First-principles data

rigid-ion Morse (force field) run on SnZn₂GeO₆ [R3], (0001)-plane biaxial strain: +1.6% finished: volume = 10.4 Å³ per atom
WC run on NbP [I4₁md], -3% uniaxial strain parallel to [110] finished: volume = 15.5 Å³ per atom
DFT (r2SCAN) run on ScBP2 [P-3m1], at 5 GPa finished: volume = 14.5 Å³ per atom
GFN1-xTB (tight binding) run on SiGe [Pmm2] finished: volume = 23.2 Å³ per atom
DFT-PBEsol run on AuTlNP [R3m], pressure: 3 GPa finished: volume = 18.6 Å³ per atom
PBE+D3(BJ) run on GaIn₃Se₃S [P3m1], (0001)-plane biaxial strain: +1.6% finished: volume = 27.8 Å³ per atom
DFT (LDA) run on WMoTe4 [P-6m2], +3% biaxial strain in the (0001) plane finished: volume = 25.2 Å³ per atom
PW91 run on InGaO3 [R3c] finished: volume = 11.6 Å³ per atom; vs experiment: InGaO3 (P63/mmc): volume 11.42 Å³/atom (diffraction)
DFT-PBE run on Ti₃Zr₂N₅ [R3̄m], (0001)-plane biaxial strain: -0.5% finished: volume = 10.6 Å³ per atom
DFT (r2SCAN) run on Ba3WS6 [Fm-3m], at 4.5 GPa finished: volume = 27.0 Å³ per atom
rev-vdW-DF2 run on Al₅YN₆ [P3̄m1] finished: volume = 9.4 Å³ per atom
DFT (r2SCAN) run on MoWO₆ [P2₁], (001)-plane biaxial strain: -2% finished: volume = 13.8 Å³ per atom
MACE-MPA-0 (machine-learned potential) run on TiSiN₂O [Cc] finished: volume = 14.4 Å³ per atom
WC run on Ni₂Co₃Si₁₀ [I4/mmm] finished: volume = 12.8 Å³ per atom
DFT-PBEsol run on GaSrLiP₂ [I4̄m2], +1% uniaxial strain parallel to [110] finished: volume = 19.3 Å³ per atom
PET-MAD-S 1.6 (machine-learned potential) run on BiCuCs₂Cl₆ [P4/mmm] finished: volume = 29.9 Å³ per atom
DFT-PBEsol run on AlIn₃Cu₄O₈ [P2/m], +1% uniaxial strain parallel to [001] finished: volume = 12.7 Å³ per atom
GFN1-xTB (tight binding) run on As2ScB3N6 [P3m1] finished: volume = 10.1 Å³ per atom
DFT-PBEsol run on Os₄GeSi₃ [R3], (112̄0)-plane biaxial strain: -3% finished: volume = 13.2 Å³ per atom
DFT-PBE run on GeFe₂O₄ [Fd3̄m], pressure: 3 GPa finished: volume = 10.6 Å³ per atom; vs experiment: GeFe2O4 (Fd-3m) at ambient pressure: volume 10.63 Å³/atom (diffraction)
DFT-PBEsol run on T2-Mo₅B₂Si finished: volume = 12.4 Å³ per atom; vs experiment: volume 12.47 Å³/atom (diffraction)
DFT (r2SCAN) run on AuSbTeSe [R3m] finished: volume = 25.2 Å³ per atom
DFT-PBEsol run on Hg₄CdS₅ [R3m] finished: volume = 25.4 Å³ per atom
rVV10 run on Ti₂Pb₂Te₅ [P3̄m1] finished: volume = 30.1 Å³ per atom
DFT-PBEsol run on BiAlSr₂O₆ [P4/mmm] finished: volume = 12.9 Å³ per atom
PBE+D3 run on Zn₂NCl [R3m], (0001)-plane biaxial strain: -2% finished: volume = 16.4 Å³ per atom
DFT-PBEsol run on SnHfSr₂O₆ [P4/m], pressure: 4 GPa finished: volume = 13.1 Å³ per atom
DFT-PBE run on Pt finished: volume = 15.6 Å³ per atom; vs experiment: volume 15.08 Å³/atom (diffraction)
MACE-MPA-0+D3(BJ) (machine-learned potential) run on In4PN3 [P-43m] finished: volume = 17.6 Å³ per atom
RPBE run on InAu₄Sb [F4̄3m] finished: volume = 21.9 Å³ per atom
DFT-PBEsol run on TiNb₃TaN₅ [R3m], pressure: 4 GPa finished: volume = 10.1 Å³ per atom
DFT-PBEsol run on VTaCN [P31m] finished: volume = 9.9 Å³ per atom